First-principles data

In experiments on Rh (Fm-3m), the bulk modulus is 266.5 GPa (300 K).
Q: What does revTPSS give for Rh (space group Fm-3m)?
A: The K<sub>0</sub> is 299 GPa.

Q: What does rigid-ion Morse (force field) give for rhombohedral Mn<sub>2</sub>SnTiO<sub>6</sub> (space group R3, No. 146)?
A: The K<sub>0</sub> is 140 GPa.

Task: estimate the MACE-MPA-0 (machine-learned potential) result for BeHg2Zn2O5 (space group C2/m).
Answer: K<sub>0</sub> 65 GPa

Q: What does PET-OMat-S (machine-learned potential) give for monoclinic KYAu<sub>2</sub>Al<sub>2</sub> (space group Cm, No. 8)?
A: The K<sub>0</sub> is 59 GPa.

Task: estimate the MACE-MPA-0 (machine-learned potential) result for trigonal SnGe<sub>2</sub> (space group P3m1, No. 156).
Answer: K<sub>0</sub> 58 GPa

Q: What does PET-OMat-S (machine-learned potential) give for IrV2RuO6 (space group R3)?
A: The K<sub>0</sub> is 208 GPa.

Q: What does PET-OMat-S (machine-learned potential) give for orthorhombic Pb<sub>2</sub>CdSe<sub>3</sub> (space group Immm, No. 71)?
A: The K<sub>0</sub> is 48 GPa.

Measurements on Na (Im-3m) find a bulk modulus of 6.3 GPa (299 K, direct isothermal compression).
Q: What does PBE give for bcc Na?
A: The K<sub>0</sub> is 8 GPa.

Q: What does PBEsol give for trigonal Mg<sub>3</sub>SeTe<sub>2</sub> (space group P3m1, No. 156)?
A: The K<sub>0</sub> is 39 GPa.

Q: What does PBEsol give for CuAl<sub>2</sub>O<sub>4</sub> spinel?
A: The K<sub>0</sub> is 199 GPa.

Q: What does PET-OMat-S (machine-learned potential) give for hexagonal CaMnCo<sub>10</sub> (space group P6/mmm, No. 191)?
A: The K<sub>0</sub> is 132 GPa.

Task: estimate the Stillinger-Weber (force field) result for monoclinic CdHgZnTe<sub>3</sub> (space group Cm, No. 8).
Answer: K<sub>0</sub> 46 GPa

Task: estimate the PET-MAD-S 1.6+D3(BJ) (machine-learned potential) result for orthorhombic RuP<sub>2</sub> (space group Pnnm, No. 58) (same cell size and shape as RuAs<sub>2</sub>).
Answer: K<sub>0</sub> 157 GPa

Task: estimate the rVV10 result for TaWTe4 (space group P-6m2).
Answer: K<sub>0</sub> 39 GPa

Q: What does rev-vdW-DF2 give for PbSiC2 (space group P-6m2)?
A: The K<sub>0</sub> is 65 GPa.

When HfC (Fm-3m) at ambient pressure is measured, the bulk modulus is 242 GPa (room-temperature experiment of Brown et al. 1966).
Task: estimate the PBEsol result for rock-salt HfC (space group Fm-3m, No. 225) (at a pressure of 3 GPa).
Answer: K<sub>0</sub> 268 GPa

Q: What does MEAM (force field) give for orthorhombic Fe<sub>4</sub>Co<sub>3</sub>Ni (space group Cmmm, No. 65)?
A: The K<sub>0</sub> is 207 GPa.

Task: estimate the GFN1-xTB (tight binding) result for orthorhombic TaW<sub>3</sub>S<sub>8</sub> (space group Pmm2, No. 25).
Answer: K<sub>0</sub> 63 GPa

Q: What does MACE-MPA-0 (machine-learned potential) give for half-Heusler YPtBi?
A: The K<sub>0</sub> is 86 GPa.

Q: What does EAM (force field) give for cubic NiAu<sub>7</sub> (space group Fm-3m, No. 225)?
A: The K<sub>0</sub> is 169 GPa.

Q: What does PBEsol give for Mg2CuCd (space group Fm-3m) (on the lattice of Mg2AuCd)?
A: The K<sub>0</sub> is 51 GPa.

Task: estimate the PET-OMat-S (machine-learned potential) result for W2CoCu (space group P4/mmm).
Answer: K<sub>0</sub> 226 GPa

Q: What does PBE give for tetragonal Ba<sub>2</sub>TiRuO<sub>6</sub> (space group P4/mmm, No. 123)?
A: The K<sub>0</sub> is 156 GPa.

Task: estimate the PBE result for cubic Ca<sub>2</sub>OsH<sub>6</sub> (space group Fm-3m, No. 225).
Answer: K<sub>0</sub> 59 GPa

Q: What does MACE-MPA-0 (machine-learned potential) give for orthorhombic ZrTaSi<sub>2</sub> (space group Pmmm, No. 47)?
A: The K<sub>0</sub> is 142 GPa.

Task: estimate the PET-OMat-S (machine-learned potential) result for cubic MgNi<sub>2</sub>Sn (space group Fm-3m, No. 225).
Answer: K<sub>0</sub> 113 GPa

Task: estimate the SevenNet-0 (machine-learned potential) result for orthorhombic NaTlZn<sub>2</sub>F<sub>6</sub> (space group Pmm2, No. 25).
Answer: K<sub>0</sub> 64 GPa

As measured, Pd (Fm-3m) has a bulk modulus of 180 GPa (fcc).
Q: What does PBE give for cubic Pd (space group Fm-3m, No. 225)?
A: The K<sub>0</sub> is 168 GPa.

Task: estimate the SevenNet-0+D3(BJ) (machine-learned potential) result for Ba3ZrHf2O9 (space group P-3m1).
Answer: K<sub>0</sub> 165 GPa

Q: What does PBEsol give for hexagonal ordered Ti<sub>0.5</sub>Zr<sub>0.5</sub>Ge (space group P-6m2, No. 187)?
A: The K<sub>0</sub> is 121 GPa.

Q: What does MACE-MPA-0 (machine-learned potential) give for GePbC (space group P3m1)?
A: The K<sub>0</sub> is 57 GPa.

Q: What does MACE-MPA-0 (machine-learned potential) give for NiTaO4 (space group Cmmm)?
A: The K<sub>0</sub> is 135 GPa.